Calculated properties

Crystal & Symmetry & System & Theory & Remark & Result & experiment \\
\hline
Mo$_4$NiGaS$_8$ & F$\bar{4}$3m & - & GGA-PBEsol & - & near-Fermi-level density of states (DOS, window half-width ≈ 0.4 eV) 0.464 states/eV per atom; Hill shear modulus 40.25 GPa; Young's modulus E in the Hill approximation 110.2 GPa; C$_{11}$ 184.2 GPa; C$_{12}$ 117.4 GPa; C$_{44}$ 45.58 GPa & - \\
Ir$_3$Si & I4/mcm & - & HSE & - & near-Fermi-level density of states (DOS, window half-width ≈ 0.2 eV) 0.391 states/eV per atom & - \\
Hf$_5$In & Cmmm & - & MACE-MPA-0 (machine-learned potential) & - & compression modulus 110 GPa & - \\
YSc$_6$InN$_8$ & C2/m & - & SevenNet-0 (machine-learned potential) & without LO-TO splitting & highest-frequency Γ mode without LO–TO splitting 600 1/cm & - \\
Al$_3$Ga$_3$P$_2$As$_4$ & P3m1 & - & PET-MAD-S 1.6 (machine-learned potential) & - & C$_{44}$ 35.41 GPa; Poisson's ratio (Hill) 0.249; estimated Vickers hardness (empirical correlation) 6.492 GPa; speed of sound (longitudinal, polycrystalline) 5.606 km s⁻¹; v$_t$ (polycrystal) 3.242 km s⁻¹; θ$_D$ from the mean sound velocity 382.1 K & - \\
Pt$_5$Cu & Amm2 & - & SevenNet-l3i5 (machine-learned potential) & - & volume 15.2 Å^3/atom & - \\
B2 W$_{0.5}$Mo$_{0.5}$ & - & biaxial ε$_∥$ = +1%, (001) plane & optB88-vdW & - & near-Fermi-level density of states (DOS, window half-width ≈ 0.2 eV) 0.521 states/eV per atom; average band velocity magnitude at E$_F$ 6.211 10⁵ m/s; strain energy 5.155 meV atom⁻¹; mean biaxial stress (tension positive) 5.247 GPa & - \\
C$_3$H$_5$N$_3$O$_4$ & Cc & external pressure of 3 GPa & r²SCAN+D3(BJ) & without LO-TO splitting & highest-frequency Γ mode without LO–TO splitting 3363 1/cm & C3H5N3O4 (Cc) at ambient pressure: highest zone-centre phonon = 3142 cm⁻¹ (infrared) \\
ordered Mg$_{0.4}$Zn$_{0.6}$Se$_{0.6}$Te$_{0.4}$ & Cm & - & GGA-PBEsol & - & electron effective mass 0.12 mₑ & - \\
RbYBiH & R3m & - & GGA-PBEsol & without LO-TO splitting & highest-frequency Γ mode without LO–TO splitting 1203 1/cm & - \\
NiGe$_2$ & C2/m & - & GGA-PBEsol & - & volume 14.8 Å^3/atom & - \\
ZrPd$_8$ & I4/mmm & - & r²SCAN & - & calculated electronic band gap 0.00 eV & - \\
C2H6Mg & P21/c & - & LDA & - & electron effective mass 0.51 mₑ & - \\
ordered Mg$_{0.5}$Cd$_{0.25}$Zn$_{0.25}$S & P3m1 & P3m1-ordered, unlike-pair fraction 40% & HSE & - & volume 22.7 Å^3/atom & - \\
ordered Sn$_{0.25}$Ge$_{0.75}$O$_2$ & C2/m & +1% uniaxial strain parallel to [100] & r²SCAN & - & electron effective mass 0.24 mₑ & - \\
Cs$_2$CaMn$_2$Te$_4$ & C2/m & biaxial ε$_∥$ = +0.8%, (010) plane & r²SCAN & - & net spin moment 0.00 μ_B/atom & - \\
Y$_2$Pt$_4$ZnPb$_3$ & P$\bar{4}$m2 & - & SevenNet-0 (machine-learned potential) & without LO-TO splitting & highest-frequency Γ mode without LO–TO splitting 172 1/cm & - \\
HgZn$_2$Te$_3$ & Imm2 & - & PET-OMAD-S (machine-learned potential) & - & Hill shear modulus 18.13 GPa; Young's modulus E in the Hill approximation 48.04 GPa; Poisson's ratio (Hill) 0.325; speed of sound (longitudinal, polycrystalline) 3.256 km s⁻¹; v$_t$ (polycrystal) 1.660 km s⁻¹; θ$_D$ from the mean sound velocity 178.1 K & - \\
Pu$_2$InSi & P4/mmm & - & r²SCAN & not the ground state; doubtful & Hill shear modulus 27.43 GPa; Young's modulus E in the Hill approximation 71.78 GPa; C$_{11}$ 107.3 GPa; C$_{12}$ 17.78 GPa; C$_{13}$ 52.01 GPa; C$_{33}$ 117.8 GPa & - \\
C10H4Sb2S2 & P21/c & - & r²SCAN+D3(BJ) & - & volume 14.9 Å^3/atom & - \\
ordered Sn$_{0.1875}$Ge$_{0.75}$Si$_{0.0625}$ & R3m & - & SCAN & doubtful: it includes the strain energy of another functional's geometry & formation energy from the elements 0.06 eV per atom & - \\
Ca3SeO6 & R-3 & - & r²SCAN+rVV10 & - & volume 12.1 Å^3/atom & - \\
cubic WO$_3$ & - & applied [110]–[001] shear of +4.5% & r²SCAN0 & - & calculated smallest direct gap 3.665 eV & unstrained WO3 (P21/c): smallest direct gap = 3.5 eV (direct optical gap, photoelectrochemical) \\
ordered LaZn$_{1.5}$Cd$_{2.5}$ & C2 & - & optB88-vdW & - & near-Fermi-level density of states (DOS, window half-width ≈ 0.2 eV) 0.591 states/eV per atom & - \\
Tl3NbP2Cl2 & Fmm2 & - & LDA & doubtful: it includes the strain energy of another functional's geometry & formation energy from the elements -0.37 eV per atom & - \\
KFeO$_6$Cl & P312 & external pressure of 5 GPa & MACE-MPA-0 (machine-learned potential) & doubtful: it relaxed to a cell whose proportions differ from the given one's by over 8% & volume 13.4 Å^3/atom & - \\
BeNa$_2$GeO$_4$ & I$\bar{4}$ & - & r²SCAN & - & harmonic mean of the directional hole effective masses 2.047 mₑ; Hill shear modulus 46.22 GPa; Young's modulus E in the Hill approximation 118.6 GPa; C$_{11}$ 194.2 GPa; C$_{12}$ 50.56 GPa & - \\
MgTiPd4 & Cmmm & on the lattice of MgTiAu4 & r²SCAN & - & near-Fermi-level density of states (DOS, window half-width ≈ 0.2 eV) 0.669 states/eV per atom & - \\
CoPt$_3$ & C2/m & ↑↑↓ spin order & MS0 & - & near-Fermi-level density of states (DOS, window half-width ≈ 0.4 eV) 0.847 states/eV per atom; spin polarization ratio near the Fermi energy -3.04 %; largest atomic spin magnetic moment 2.244 μ_B; E − E(parallel-spin start) 18.51 meV per Co atom & CoPt3 (Pm-3m): ordered moment = 1.64 μB (for Co, polarized neutron diffraction) \\
Cs4MgCdSn2 & Cm & - & GGA-PBEsol & - & energy measured from that of the C2/m ordering with an unlike-pair fraction of 100% 0.469 meV atom⁻¹ & - \\
ordered NiWSi$_{1.5}$Ge$_{0.5}$ & P4mm & applied [100]–[001] shear of +4.5% & PBEsol+DMFT & - & largest persistent d-electron local moment in the paramagnet 0.054 μ_B; highest instantaneous on-site magnetic moment of the d electrons 0.972 μ_B; m*/m$_{band}$ 1.056 & - \\
MoSe$_3$ & Cmcm & - & LDA & - & near-Fermi-level density of states (DOS, window half-width ≈ 0.2 eV) 0.513 states/eV per atom & - \\